Computed values

Within DFT-PBEsol, La8Ga6AlTl (space group Fmm2) is found to have an average volume per atom of 27 Å³ per atom. Measurements on C3NH5Br (P-1) find a volume of 10.66 Å³/atom (100 K, diffraction). C3NH5Br (space group P-1) was studied in r2SCAN+D3(BJ), where its average volume per atom equals 11 Å³ per atom. Within r2SCAN+rVV10, Cu2SnCl6 (space group R-3) is found to have an average volume per atom of 22 Å³ per atom. Sr2Sb2O7 (space group Cmc21) was studied in DFT-r2SCAN, where its average volume per atom equals 14 Å³ per atom. Fe2MnGeN (space group I4/mcm) was studied in DFT-r2SCAN (remark: not the ground state; doubtful), where its average volume per atom equals 12 Å³ per atom. PtPd2Au (space group C2/m) was studied in DFT-PBEsol (remark: doubtful: it relaxed to a cell whose proportions differ from the given one's by over 8%), where its average volume per atom equals 15 Å³ per atom. AgAlSeSO8 (space group Cm) was studied in DFT-PBEsol, where its average volume per atom equals 13 Å³ per atom. Within r2SCAN+D4, Sr8Ag (space group I4/mmm) is found to have an average volume per atom of 49 Å³ per atom. Within HISS, Ti2Ag3 (space group I4/mmm) is found to have an average volume per atom of 18 Å³ per atom. Na4Y2ScInSe8 (space group C2/m) was studied in PET-OMat-S (machine-learned potential), where its average volume per atom equals 25 Å³ per atom. Within DFT-r2SCAN, RuCu2Al6 (space group P-3m1) is found to have an average volume per atom of 16 Å³ per atom. Sn2ZnO3 (space group Pmn21) was studied in DFT-PBEsol, where its average volume per atom equals 18 Å³ per atom. Ti3Cu2AgS8 (space group R-3m) was studied in N12, where its average volume per atom equals 18 Å³ per atom. Within DFT-PBEsol, NaLiCa2Tl2Sn2 (space group P-4m2) is found to have an average volume per atom of 26 Å³ per atom. Sc2GaSn3 (space group I41/amd) was studied in MACE-MPA-0 (machine-learned potential), where its average volume per atom equals 22 Å³ per atom. Ti2Au2AlIn (space group Amm2) was studied in SevenNet-0 (machine-learned potential), where its average volume per atom equals 18 Å³ per atom.